Pr8B7Cl7 (P-1): theory against experiment

### Volume
| source | value | notes |
|---|---|---|
| DFT-r2SCAN | 20.83 Å³/atom | calculated |
| measured | 20.08 Å³/atom | diffraction |